According to hybrid DFT (HSE06), trigonal Zn2TbRbS4 (space group P-3m1) (remark: 4f levels left out) has a calculated band gap of 2.9 eV. At the DFT-PBE level, double perovskite ReBa2LiO6 shows a density of 6.82 g/cm³, an energy above competing phases of -72 meV/atom and a cohesive energy of 5.57 eV/atom. At the DFT-PBE level, monoclinic Cr3Te4 shows a density of 6.39 g/cm³, an energy above competing phases of 18 meV/atom, a cohesive energy of 3.32 eV/atom and a states at Fermi level of 0.35 per eV per atom. According to r²SCAN+U fit to orders, Monte Carlo, NaCoF3 (space group Pnma) has a Néel temperature by the fit to orders of 82 K. As measured, it has a Néel temperature of 74 K. At the DFT (r2SCAN) level, rhombohedral Ni4NaSb2 (space group R-3m) shows a bulk modulus of 62 GPa. At the r²SCANh level, orthorhombic ThOF2 (thorium oxyfluoride) (space group Pnma) shows a formation energy of -4.3 eV per atom. Measurements on ThOF2 (phase not stated) find a formation enthalpy of -1663.8 kJ/mol (298 K). At the DFT (r2SCAN) level, CaMnTc2O6 (space group R3) shows a net magnetic moment of 0.5 μB per atom. At the DFT (r2SCAN) level, rhombohedral Rh4Sr3As4 (space group R3) shows a calculated band gap of 0.0 eV. According to hybrid DFT (HSE06), tetragonal Y2Ti2O5S2 (YTOS) (space group I4/mmm) has a volume of 15 Å³ per atom. According to r²SCANh, orthorhombic ZnNaN (space group Pmn21) has a volume of 14 Å³ per atom. According to DFT (r2SCAN), LuAu2Zn (space group Fm-3m) has a bulk modulus of 111 GPa. According to DFT (r2SCAN), orthorhombic OsBiO4 (space group Cmcm) has a largest atomic moment of 0.88 μB, a magnetisation of 0.00 T and a lead of parallel spins over the best other order of -154 meV per magnetic atom. At the hybrid DFT (HSE06) level, tetragonal Ti2CsF7 (space group P4/mmm) shows a calculated band gap of 0.6 eV. At the DFT-PBE level, tetragonal Zr2O3 (zirconium sesquioxide) (space group P42/nmc) shows a calculated band gap of 0.0 eV. According to HSE06+D3, orthorhombic CuCsSe (space group Cmcm) has a calculated least direct gap of 3.00 eV, a density of 4.77 g/cm³ and an energy above competing phases of 51 meV/atom. According to r²SCAN+rVV10, rhombohedral CsIBr2 (cesium dibromoiodide) (space group R-3m) has a volume of 38 Å³ per atom. At the DFT (r2SCAN) level, Ag2BaSiTe4 (space group I222) shows a formation energy of -0.6 eV per atom. According to DFT (r2SCAN), trigonal Co4N (tetracobalt nitride) (space group P-3m1) has a largest atomic moment of 1.99 μB, a magnetisation of 0.00 T, a size of the spin polarisation at Fermi level of 0.0 % and a lead of parallel spins over the best other order of -29 meV per magnetic atom. In experiments on Co4N (Pm-3m), the ordered moment is 1.48 μB (film, for Co, 300 K, XMCD). At the DFT-PBE level, cubic W3Ta (space group Fm-3m) shows a formation energy of -0.1 eV per atom. According to hybrid DFT (HSE06), monoclinic Si3As2P (space group P2/m) has a calculated least direct gap of 2.04 eV. According to DFT (r2SCAN), orthorhombic ReEu2H7 (space group Fmm2) has a formation energy of -0.5 eV per atom. According to DFT-PBE, tetragonal AuLaSi (space group I41md) has a net magnetic moment of 0.0 μB per atom. At the DFT-PBE level, orthorhombic Zn2Ce (space group Imma) shows a calculated band gap of 0.0 eV. At the DFT (r2SCAN) level, rhombohedral CrScF6 (space group R-3) shows a largest atomic moment of 2.39 μB, a magnetisation of 0.00 T and a lead of parallel spins over the best other order of -1 meV per magnetic atom.